First-principles data

| Compound | Symmetry | Case | Theory | Remark | Result | measured |
|---|---|---|---|---|---|---|
| ZrMoS4 | P-6m2 | - | GFN1-xTB (tight binding) | doubtful: it relaxed to a cell whose proportions differ from the given one's by over 8% | lowest zone-centre optic mode frequency (negative when imaginary) 25.21 cm^-1 | - |
| D022-TiGa$_{3}$ | - | - | PET-MAD-S 1.6 (machine-learned potential) | - | cell volume per atom 15.4 A^3/atom | volume 15.75 Å³/atom (diffraction) |
| ordered CdSe$_{0.5}$Te$_{0.5}$ | No. 160 | - | GW (G₀W₀@PBE) | - | computed electronic band gap 0.86 eV | - |
| ordered Al$_{0.75}$Ga$_{0.25}$H$_{3}$ | No. 166 | - | LDA | - | bulk modulus B 35 GPa | - |
| HfSnS$_{2}$Se$_{2}$ | No. 156 | -1% biaxial strain in the (0001) plane | HSE06@PBE | - | computed electronic band gap 0.82 eV | - |
| cubic CsGeBr$_{3}$ | No. 221 | at 0.5 GPa | PBE+D3 | - | cell volume per atom 34.2 A^3/atom | - |
| CaPbF$_{4}$ | No. 166 | - | PBE | - | E$_{f}$ -3.11 eV/atom | - |
| AgCrS$_{2}$ | No. 160 | -2% uniaxial strain along [0001] | PBE+U | - | maximum spin magnetic moment on a single atom 3.135 μ_B | unstrained AgCrS2 (R3m): ordered moment 2.66 μB (for Cr, 1.5 K, neutron powder diffraction) |
| CdF2 | P42/mnm | - | PET-OMat-S (machine-learned potential) | - | cell volume per atom 16.2 A^3/atom | CdF2 (Fm-3m): volume 13.03 Å³/atom (diffraction) |
| HCl | No. 107 | at 2 GPa | r²SCAN+D3(BJ) | - | unit-cell edge length c 4.938 Å; crystal density 1.878 g/cm^3; mean distance to the closest neighbouring atom 1.284 Å; shortest Cl–X distance (X in the first shell) 1.284 Å; longest Cl–neighbour distance in the first coordination sphere 1.284 Å | HCl (cubic, Fm-3m) at ambient pressure: density 1.48 g/cm³ (98.36 K) |
| cubic perovskite CaZrO$_{3}$ | - | started as Pm-3m | vdW-DF-cx | doubtful: it includes the strain energy of another functional's geometry | E$_{f}$ -3.37 eV/atom | CaZrO3 (Pnma): formation enthalpy -1766.9 kJ/mol, or -3.6625 eV/atom (298 K) |
| Heusler Ni$_{2}$ZnGe | - | at 6 GPa | RPBE | - | cell volume per atom 12.4 A^3/atom | - |
| Mg3STe2 | P3m1 | - | PET-OMAD-S+D3(BJ) (machine-learned potential) | - | cell volume per atom 28.3 A^3/atom | - |
| ordered Cs$_{0.5}$Na$_{0.5}$F | No. 166 | +0.5% biaxial strain in the (0001) plane | r²SCAN | - | computed electronic band gap 6.22 eV | - |
| Sn2SeTe3 | P3m1 | - | LDA | - | density of states within about 0.2 eV of the Fermi energy 0.547 states/eV per atom | - |
| SrHfO$_{3}$ | No. 63 | -0.5% uniaxial strain along [100] | PBE | - | total energy per atom referenced to zero strain 0.336 meV atom⁻¹; uniaxial tensile stress (negative in compression) -1.332 GPa | - |